Cd4ZnTe5 (cadmium zinc telluride) (R3m) by HSE06 hybrid DFT (remark: without LO-TO splitting) -> top optical phonon 182 cm-1
RbK3Zn2Se4 (rubidium potassium zinc selenide) (Cm) by HSE06 hybrid DFT -> calculated band gap 3.2 eV
HgCdSeTe (R3m), +2% equibiaxial strain in (0001) by SevenNet-l3i5+D3(BJ) (machine-learned potential) -> volume 33 Å³/atom
Ti4PtPd intermetallic (P4/mmm) by DFT (PBEsol) (remark: without LO-TO splitting) -> top optical phonon 325 cm-1
CaZr2Co2 intermetallic (I4/mmm) by PET-OMat-S (machine-learned potential) -> volume 20 Å³/atom
chalcopyrite zinc tin diarsenide (I-42d) by r2SCAN meta-GGA -> volume 25 Å³/atom; vs measured: volume 25.04 Å³/atom (diffraction)
ZnIn2TiO6 (zinc indium titanium oxide) (R3), under uniaxial strain of -1.5% in the [0001] direction by DFT (PBEsol) -> calculated smallest direct gap 2.537 eV
K6O2Se (P-31m) by r2SCAN meta-GGA -> volume 32 Å³/atom
LaPdGeC (P4/nmm) by r2SCAN+D3(BJ)-ATM -> density of states within about 0.2 eV of the Fermi level 0.368 states/eV per atom
Ga3Ni3Ir3MgLi2 (Imm2) by r2SCAN meta-GGA -> density of states within about 0.4 eV of the Fermi level 0.281 states/eV per atom, highest zone-centre vibration of the computed cell 467.7 cm⁻¹, energy of mixing from MgIrNiGa and LiIrNiGa in the F-43m structure -6.949 meV/atom
orthorhombic copper diselenide by r2SCAN meta-GGA -> phonon-limited resistivity at 300 K 27 μΩ cm
MgAg2SnS4 (magnesium silver tin sulfide) (I-42m) by PET-OMAD-S (machine-learned potential) (remark: without LO-TO splitting) -> top optical phonon 337 cm-1